Calculated properties

- Sr2RuSnO6 (space group No. 12), ε_biax = +2% in the (100) plane: MACE-MPA-0 (machine-learned potential) volume 13.6 Å³ per atom
- ordered Sn0.5Ge0.5Se2, 2D sheet, with the lattice vectors of SnGeS4: PBE work function 5.13 eV
- hexagonal cadmium(II) telluride, ε_biax = +3% in the (0001) plane: Stillinger-Weber (force field) volume 35.8 Å³ per atom [measured: unstrained CdTe (F-43m): volume = 34.01 Å³/atom (diffraction)]
- TiRuO4 (space group No. 113): PBE (remark: without LO-TO splitting) top optical phonon 701 cm⁻¹
- Mo3Zr2N5 (space group No. 166): revPBE (remark: doubtful: it includes the strain energy of another functional's geometry) energy of formation -0.76 eV per atom
- TiPtSi (space group No. 62), +2% biaxial strain in (010), no Poisson relaxation: PBEsol (remark: without LO-TO splitting) top optical phonon 419 cm⁻¹
- ordered CdS0.5Te0.5 (space group No. 8), ε_biax = +2% in the (010) plane: PBEsol volume 29.8 Å³ per atom
- AlBN2 (space group No. 51): rVV10 mean electron mass 0.48 electron masses
- ordered Sn0.5Ge0.5 (space group No. 194): r2SCAN energy of formation 0.31 eV per atom
- ordered ZrS0.5Se0.5Te (space group No. 156): revPBE calculated band gap 0.00 eV
- ordered Cd0.25Zn0.75S0.75Se0.25 (space group No. 8), ε_biax = +0.8% in the (001) plane: r2SCAN volume 21.9 Å³ per atom
- TiSSe (space group No. 164): LDA density of states within about 0.2 eV of the Fermi level 0.289 states/eV per atom
- rhodochrosite (manganous carbonate): B3LYP calculated smallest direct gap 5.491 eV, largest spin moment on one atom 4.305 μB [measured: ordered moment = 5 μB (calcite, for Mn)]
- Hg2ZnTe3 (space group C2), +1% uniaxial strain along [001], other dimensions held: PBEsol calculated band gap 0.24 eV
- Sn4PbGeSe6 (space group No. 12): rSCAN calculated band gap 0.00 eV
- PbSn3S4 (space group No. 166), under 1.5 GPa: PBE change in volume -2.618 %
- ordered CdS0.75Se0.25 (space group No. 156): PBEsol mean electron mass 0.09 electron masses
- ordered Cd0.4Zn0.6O (space group No. 160), ε_biax = +3% in the (10-10) plane: CHGNet 0.3.0+D3(BJ) (machine-learned potential) energy relative to the unstrained cell 9.876 meV/atom, mean in-plane stress, positive in tension 3.829 GPa
- CoAg (space group No. 164), with the lattice vectors of CoCu: PBE mean distance to the nearest neighbour 2.400 Å, mean distance from the Ag site to its 12 nearest neighbours 2.588 Å
- corundum-type gallium sesquioxide, ε_biax = -1.5% in the (11-20) plane: PBE (remark: doubtful) hole mass (harmonic mean over directions) 1.377 m_e
- layered lithium cobalt dioxide (space group No. 166), ε_biax = +1% in the (0001) plane: PBE calculated smallest direct gap 1.041 eV
- Ge2SSe (space group P4/mmm): r2SCAN (remark: without LO-TO splitting) top optical phonon 132 cm⁻¹
- ZnZr2 (space group I4/mmm), on the lattice of AuZr2: LDA lowest optical phonon at the zone centre (negative if imaginary) 134.9 cm⁻¹
- HfSnS2Te2, 2D sheet: PBEsol lattice constant a 3.734 Å, lattice constant b 6.795 Å, mean distance to the nearest neighbour 2.639 Å, height between the outermost atoms 3.287 Å, shortest distance from Te to its first shell of neighbours 2.893 Å, longest distance from Te to its first shell of neighbours 2.958 Å
- WCu9Al2 (space group P-3m1), at 2.5 GPa: r2SCAN density of states within about 0.4 eV of the Fermi level 0.304 states/eV per atom
- Heusler LiAg2Sn: LDA density of states within about 0.2 eV of the Fermi level 0.220 states/eV per atom, mean Fermi velocity 12.50 10⁵ m/s
- PtNiAgCu5 (space group Pmm2): SevenNet-0 (machine-learned potential) shear modulus (Hill average) 42.35 GPa, Young's modulus (Hill average) 116.3 GPa, Poisson's ratio (Hill average) 0.373, longitudinal speed of sound in a polycrystal 4.374 km/s, transverse speed of sound in a polycrystal 1.970 km/s, elastic Debye temperature 281.9 K
- Zn4Ta2O9 (space group No. 165), ε_biax = -1% in the (0001) plane: PET-MAD-S 1.6 (machine-learned potential) energy relative to the unstrained cell 2.442 meV/atom, mean in-plane stress, positive in tension -3.628 GPa
- ordered Zr0.2Ti0.8N (space group No. 71), +2% biaxial strain in (001), no Poisson relaxation: PET-OMAD-S (machine-learned potential) energy relative to the unstrained cell 13.99 meV/atom, mean in-plane stress, positive in tension 10.97 GPa
- ordered Ag2Sb0.5As0.5 (space group No. 99), under uniaxial strain of -3% in the [100] direction: PET-OMat-S (machine-learned potential) volume 20.3 Å³ per atom
- MgY2NiLi (space group No. 65): PBEsol density 3.946 g/cm³, mean distance to the nearest neighbour 2.771 Å, lattice constant a 11.06 Å, lattice constant b 11.24 Å, lattice constant c 3.625 Å, mean distance from the Li site to its 9 nearest neighbours 3.136 Å
- cubic rubidium trifluoromanganate, ε_biax = +2% in the (001) plane: PBEsol density 4.300 g/cm³, mean distance to the nearest neighbour 2.283 Å, shortest distance from Rb to its first shell of neighbours 2.982 Å, longest distance from Rb to its first shell of neighbours 3.033 Å, strain normal to the (001) plane -1.510 % [measured: unstrained RbMnF3 (cubic perovskite, Pm-3m): density = 4.317 g/cm³ (300 K, X-ray density)]